Calculated properties

SnCdO2 [Cm, #8], same cell size and shape as SnGeO2 by LDA => calculated band gap Eg 0.76 eV
W4S3Se5 [P3m1, #156], ordered P3m1 structure with 25% unlike-atom pairs by GFN1-xTB (tight binding) => calculated band gap Eg 0.96 eV
hexagonal Ge2Sb2Te5 [P-3m1, #164], +1% [1-100] uniaxial strain, lateral dimensions fixed by rev-vdW-DF2 => calculated band gap Eg 0.22 eV; vs expt.: unstrained Ge2Sb2Te5 (hexagonal, P-3m1): optical gap 0.5 eV
VTaSe4 [P-6m2, #187], ε_biax = -1.6% in the (0001) plane by PBE+D3(BJ) => calculated band gap Eg 0.00 eV
InNbP2I2 [P2/m] by PBE => calculated band gap Eg 0.00 eV
WAl4 [Cm, #8], ε_biax = -1% in the (010) plane by PBE => calculated band gap Eg 0.00 eV
HfSi4C5 [R3m, #160] by LAK => calculated band gap Eg 1.50 eV
TiNi4As2 [P4_2/mnm, #136] by r2SCAN => calculated band gap Eg 0.00 eV
ScInN2 [R-3m, #166], -4.5% [0001] uniaxial strain, lateral dimensions fixed by HSE03 => calculated band gap Eg 3.03 eV
HfWN2 [P3m1, #156] by PBE => calculated band gap Eg 0.00 eV
La2PtO4 [I4/mmm], at 2 GPa by PBEsol => calculated band gap Eg 0.00 eV
GaAlAsSb [P3m1], -1.5% biaxial strain in the (0001) plane, other dimensions held by PBE0 (remark: doubtful: the run may have ended in a false, metastable or unconverged electronic or spin state) => calculated band gap Eg 0.47 eV
NiO [R-3m] by PBEsol (remark: doubtful) => calculated band gap Eg 0.70 eV; vs expt.: band gap 4.0 eV (powder, O K-edge x-ray emission and absorption)
Ga5AlN6 [P3m1, #156], biaxially strained by -3.6% in the (10-10) plane, cell otherwise fixed by r2SCAN => calculated band gap Eg 3.05 eV
Hf3SnO8 [P-43m, #215] by PBE0 => calculated band gap Eg 6.52 eV
Li2P3 [C2/m, #12] by GW (G₀W₀@PBE) => calculated band gap Eg 1.43 eV
Li2ScSbS4 [C2/m, #12] by GW (G₀W₀@PBE) => calculated band gap Eg 2.05 eV
Fe2CoPd2Ni [Amm2, #38] by r2SCAN => calculated band gap Eg 0.00 eV
Y2HfTiO7 [C2/m, #12], ordered C2/m structure with 0% unlike-atom pairs by PBE => calculated band gap Eg 3.75 eV
HfSnO4 [P-4m2, #115] by PBE => calculated band gap Eg 1.93 eV
PbBr2, atomically thin sheet by BLYP => calculated band gap Eg 2.79 eV
In2Al3As5 [C2, #5], ε_biax = -1% in the (001) plane by HSE06@PBE => calculated band gap Eg 1.53 eV
ZrO2 [Pca2_1, #29], at p = 7.5 GPa by GW (G₀W₀@PBEsol) => calculated band gap Eg 5.59 eV; vs expt.: ZrO2 (phase not stated): band gap 5.8 eV (gate oxide)
HgCd3S4 [Pm, #6], at p = 4.5 GPa by HSE06@PBE => calculated band gap Eg 1.77 eV
Re3S4Cl [P-1, #2], ε_biax = -1.5% in the (001) plane by PBE0@PBE => calculated band gap Eg 2.41 eV
berlinite AlPO4 [P3121] by HSE06@PBE => calculated band gap Eg 7.46 eV; vs expt.: AlPO4 (phase not stated): optical gap 8.1 eV
2H-AlN, under uniaxial strain of -0.8% in the [0001] direction by HSE06 => calculated band gap Eg 5.35 eV; vs expt.: unstrained AlN (hexagonal, P63mc): band gap 5.9 eV (293 K)
Sn4AsF4Cl [Cm, #8], ε_biax = +3% in the (010) plane by LDA => calculated band gap Eg 0.50 eV
rock-salt ScSb [Fm-3m, #225] by r2SCAN+rVV10 => calculated band gap Eg 0.00 eV
Ru3Co [Cmmm, #65] by LDA => calculated band gap Eg 0.00 eV
HfSb [Pm-3m], on the lattice of HfPb by PBEsol => calculated band gap Eg 0.00 eV
AgCrS2 [R3m, #160], under uniaxial strain of +1.5% in the [1-100] direction by PBE => calculated band gap Eg 0.87 eV